Simulation summary

GGA-PBEsol gives IrCo in R-3m, no. 166 (+1.2% uniaxial strain along [0001]) a density of electronic states g(E) within roughly 0.4 eV on either side of the Fermi level of 1.232 states/eV per atom, a highest spin moment of any atom of 1.644 μ_B, a total energy per atom referenced to zero strain of 2.599 meV per atom and a uniaxial stress σ (positive in tension) of 6.054 GPa.
SevenNet-l3i5 (machine-learned potential) predicts that MnFePt3Ni3 in P-4m2 has a G_VRH of 72.19 GPa, a Hill-averaged Young's modulus of 196.9 GPa, an elastic tensor component C11 of 303.5 GPa, an elastic tensor component C12 of 192.4 GPa, an elastic tensor component C13 of 216.2 GPa and an elastic tensor component C33 of 315.1 GPa.
PBE+D3(BJ) gives GaB3N2P2 in Imm2 (+1.6% biaxial strain in the (010) plane) a calculated electronic band gap of 1.3 eV.
GGA-PBEsol gives VPtNi in Pmmm, no. 47 (+1.5% biaxial strain in the (001) plane) a density of electronic states g(E) within roughly 0.2 eV on either side of the Fermi level of 0.843 states/eV per atom, a total energy per atom referenced to zero strain of 8.406 meV per atom and an avg. in-plane stress (+ = tension) of 6.865 GPa.
r²SCAN gives Mg3Sb2As2P2 in Cmm2, no. 35 (-0.5% uniaxial strain along [010]) a density of electronic states g(E) within roughly 0.2 eV on either side of the Fermi level of 0.228 states/eV per atom, a total energy per atom referenced to zero strain of 0.106 meV per atom and a uniaxial stress σ (positive in tension) of -0.188 GPa.
GGA-PBEsol gives CSi3 in P3m1, no. 156 (-2.4% uniaxial strain along [0001]) a cell volume per atom of 14 A^3/atom.
SevenNet-0 (machine-learned potential) gives MgCdHfGeO6 in R3, no. 146 a bulk modulus B of 170 GPa.
GGA-PBEsol gives Pd2Sn in P6_3/mmc, no. 194 (at 10 GPa) a density of electronic states g(E) within roughly 0.2 eV on either side of the Fermi level of 0.393 states/eV per atom.
LDA predicts that Zr4CN in P2/c, no. 13 has a density of electronic states g(E) within roughly 0.4 eV on either side of the Fermi level of 0.565 states/eV per atom.
GGA-PBE gives KInS2 in R-3m, no. 166 (+1.5% biaxial strain in the (0001) plane, other dimensions held) an average electron effective mass of 0.22 mₑ.
GGA-PBEsol predicts that ordered PbSe0.75Te0.25 in Imm2, no. 44 has a cell volume per atom of 37 A^3/atom.
SevenNet-0 (machine-learned potential) gives La2RuAlO6 in P4/mmm, no. 123 (remark: without LO-TO splitting) a highest phonon wavenumber at q = 0 (without LO–TO splitting) of 708 cm^-1.
PBE0@PBE predicts that CsSrCl3 in Cm (-1.5% uniaxial strain along [100]) has a calculated electronic band gap of 7.2 eV.
GGA-PBE predicts that TiRu3CN3 in P3m1, no. 156 has a density of 8.082 g/cc, an average distance from each atom to its closest neighbor of 2.011 angstrom, an a-axis lattice constant of 2.941 angstrom, a unit-cell edge length c of 11.11 angstrom and a mean distance between the ruthenium site and the 6 closest atoms of 2.215 angstrom.
LDA gives MoRu in P-6m2 a density of electronic states g(E) within roughly 0.2 eV on either side of the Fermi level of 0.882 states/eV per atom and a mean Fermi speed of 5.221 10⁵ m/s.
LAK gives ScInO3 in R3c, no. 161 (remark: doubtful) an average electron effective mass of 0.40 mₑ.
GGA-PBE predicts that Li2TaNbS6 in Pmc2_1, no. 26 (remark: doubtful) has a direction-averaged hole mass m_h (harmonic mean) of 0.320 mₑ.
GGA-PBE predicts that Lu2Ni12AsP6 in Pm, no. 6 has a highest spin moment of any atom of 0.000 μ_B.
GGA-PBEsol gives Ga3Al2P3Sb2 in R3m, no. 160 (on the lattice of Ga3Al2As3Sb2) an average distance from each atom to its closest neighbor of 2.467 angstrom and a mean distance between the phosphorus site and the 4 closest atoms of 2.478 angstrom.
LDA predicts that Mn6AlSnC2 in P4/mmm, no. 123 has a density of electronic states g(E) within roughly 0.2 eV on either side of the Fermi level of 0.765 states/eV per atom, a spin polarisation near the Fermi level of -37.36 % and a highest spin moment of any atom of 1.107 μ_B.
GGA-PBE gives Sc3In2N5 in R-3m an elastic tensor component C13 of 88.64 GPa, an elastic tensor component C33 of 354.5 GPa, an elastic tensor component C44 of 84.90 GPa, a ν (Hill average) of 0.253, a polycrystalline longitudinal sound velocity of 7.414 km/s and a v_t (polycrystal) of 4.264 km/s.
r²SCAN predicts that GaAl2As3 in P3m1, no. 156 has an a-axis lattice constant of 4.013 angstrom, a unit-cell edge length c of 9.826 angstrom, a density of 4.222 g/cc and an average distance from each atom to its closest neighbor of 2.456 angstrom.
HSEsol predicts that Zn4SSe2Te in Pm, no. 6 has a calculated minimum direct band gap of 1.906 eV.
WC predicts that trigonal Se in P3221 has a calculated electronic band gap of 0.4 eV. In experiments on it, the band gap is 1.74 eV (hexagonal, 300 K).
GGA-PBE predicts that alpha-quartz GeO2 in P3_121, no. 152 has a cell volume per atom of 14 A^3/atom. As measured, GeO2 (P3121) has a volume of 13.53 Å³/atom (diffraction).
GGA-PBE predicts that a nanosheet of MoS2 (+1.5% uniaxial strain in its plane, at right angles to a shortest lattice vector, other dimensions held) has a lowest optical-branch frequency at the BZ center (negative for an imaginary mode) of 272.9 cm^-1.
rSCAN gives InGaSb2 in P3m1 (remark: doubtful: it includes the strain energy of another functional's geometry) a formation energy of -0.2 eV per atom.
PBE+U predicts that SrGd2Al2O7 in I4/mmm, no. 139 has an a-axis lattice constant of 3.743 angstrom and a unit-cell edge length c of 19.91 angstrom. Experiment gives it a = 3.71, c = 19.78 Å (X-ray diffraction).
r²SCAN predicts that SiH in P-3m1, no. 164 (remark: doubtful) has a direction-averaged hole mass m_h (harmonic mean) of 0.270 mₑ.
HSEsol gives K2O6BrCl in R3m, no. 160 a calculated electronic band gap of 5.8 eV.
PBE+D3(BJ) predicts that HfSSe in P3m1 (-0.5% biaxial strain in the (0001) plane) has a cell volume per atom of 23 A^3/atom.
PBE0@PBE gives InGaAlP3 in Imm2, no. 44 (-2% biaxial strain in the (001) plane) a calculated minimum direct band gap of 2.888 eV.